Computed values

- indium gallium phosphide (InGa5P6) (space group No. 8): GGA-PBE average volume per atom 21.7 Å3/atom
- ordered Ge0.25Si0.75 (space group No. 12), P = 4 GPa: GGA-PBEsol average volume per atom 19.9 Å3/atom
- indium silver oxide (InAgO) (space group No. 67), P = 15 GPa: GGA-PBEsol average volume per atom 15.1 Å3/atom
- tetragonal perovskite TiPbO3, uniaxially strained by +3.6% along [001]: r²SCAN (remark: doubtful: it relaxed to a cell whose proportions differ from the given one's by over 8%) average volume per atom 13.4 Å3/atom [measured: unstrained TiPbO3 (P4mm): volume 12.66 Å³/atom (90 K, diffraction)]
- strontium zirconium tin oxide (Sr2ZrSnO6) (space group No. 38): SevenNet-l3i5 (machine-learned potential) average volume per atom 14.3 Å3/atom
- intermetallic Pt3Cu (space group No. 47), uniaxially strained by +1.2% along [001]: MACE-MPA-0 (machine-learned potential) average volume per atom 14.9 Å3/atom
- ordered Cd0.5Hg0.5O (space group No. 156): SevenNet-l3i5 (machine-learned potential) average volume per atom 17.8 Å3/atom [measured: Cd0.5Hg0.5O (C2/m): volume 15.04 Å³/atom (diffraction)]
- LiAsSe2 (space group No. 8): MACE-MPA-0+D3(BJ) (machine-learned potential) average volume per atom 20.6 Å3/atom [measured: LiAsSe2 (Cc): volume 21.74 Å³/atom (100 K, diffraction)]
- ordered Na0.5Li0.5NbO3 (space group No. 146), biaxially strained by +2% in the (11-20) plane: PET-OMat-S (machine-learned potential) average volume per atom 12.3 Å3/atom
- Ca2NI (space group R-3m), -2% uniaxial strain along [11-20]: CHGNet 0.3.0 (machine-learned potential) average volume per atom 23.4 Å3/atom
- aluminum tantalum oxide (AlTaO4) (space group No. 12), uniaxially strained by +4.5% along [010]: GGA-PBE average volume per atom 12.4 Å3/atom [measured: unstrained AlTaO4 (C2/m): volume 11.73 Å³/atom (diffraction)]
- lanthanum yttrium aluminum oxide (LaYAl2O6) (space group No. 155), biaxially strained by -1.2% in the (0001) plane: GGA-PBE average volume per atom 10.6 Å3/atom
- inverse spinel Mg2SnO4 (space group Imma): r²SCAN average volume per atom 11.5 Å3/atom
- ordered Ge0.5Si0.5O2 (space group No. 5), C2 chemical order, 75% hetero-pairs: rigid-ion Morse (force field) average volume per atom 17.6 Å3/atom
- FeSb2 (space group Pnnm), -1.5% biaxial strain in the (010) plane: MACE-MPA-0 (machine-learned potential) average volume per atom 19.7 Å3/atom [measured: unstrained FeSb2 (Pnnm): volume 20.32 Å³/atom (diffraction)]
- intermetallic PbSn4 (space group No. 119): MACE-MPA-0 (machine-learned potential) average volume per atom 37.1 Å3/atom